{"formula": "Hf3AlN", "sg": "Cmcm", "case": "Mo substituting for Hf (14-fold site), 1 in 18", "xc": "DFT-r2SCAN", "density of states within about 0.4 eV of the Fermi energy [states/eV per atom]": 0.462}
{"formula": "AuCu3-type YPd3", "xc": "DFT-r2SCAN", "mean atomic volume [Å^3/atom]": 17.2, "observed": "volume 16.83 Å³/atom (diffraction)"}
{"formula": "Yb3Pt4", "sg": "R-3", "xc": "DFT-r2SCAN", "length of lattice vector c [angstrom]": 5.640, "observed": "a = 12.888, c = 5.629 Å (diffraction)"}
{"formula": "Co2NiCu2 (110) surface", "sg": "I4mm", "case": "3.5 Å thick layer", "xc": "vdW-DF-cx", "workfunction [eV]": 4.56}
{"formula": "ordered Hf0.5Zr0.5Zn2 (100) surface", "sg": "Immm", "case": "8.5 Å thick layer", "xc": "DFT (LDA)", "density of states within about 0.2 eV of the Fermi energy [states/eV per atom]": 1.123}
{"formula": "Y2AuCuSi2 (11-20) surface", "sg": "P-6m2", "case": "4.2 Å thick layer", "xc": "SOGGA", "conduction band minimum below the vacuum level [eV]": 3.75}
{"formula": "Ga2Al2N3As", "sg": "P1", "case": "neutral vacancy on the Ga sublattice (site 3 of 4), 32-atom supercell, referenced to the pure elements", "xc": "DFT-r2SCAN", "defect formation energy [eV]": 0.35}
{"formula": "CdSiAsP", "sg": "I2_12_12_1", "case": "neutral As on the P site, supercell of 32 atoms", "xc": "r²SCAN+D3(BJ)+SOC", "computed widest DOS gap near the Fermi level E_F [eV]": 1.446, "computed HOMO-LUMO energy gap ΔE_HL [eV]": 1.446}
{"formula": "Ca2Pd", "sg": "P-62m", "xc": "r²SCAN+SOC", "remark": "doubtful: it includes the strain energy of another functional's geometry", "formation energy from the elements [eV per atom]": -0.50}
{"formula": "Ti3Pt2NiGe3", "sg": "P3m1", "xc": "DFT (LDA)", "average electron effective mass [m_e]": 1.97}
{"formula": "TiNb4 (100) surface", "sg": "C2/m", "case": "20.2 Å thick layer", "xc": "SG4", "E_surf [J m-2]": 2.71}
{"formula": "ordered CaSe0.5Te0.5", "sg": "P4/mmm", "xc": "DFT-PBEsol", "computed widest DOS gap near the Fermi level E_F [eV]": 1.544, "computed HOMO-LUMO energy gap ΔE_HL [eV]": 1.544}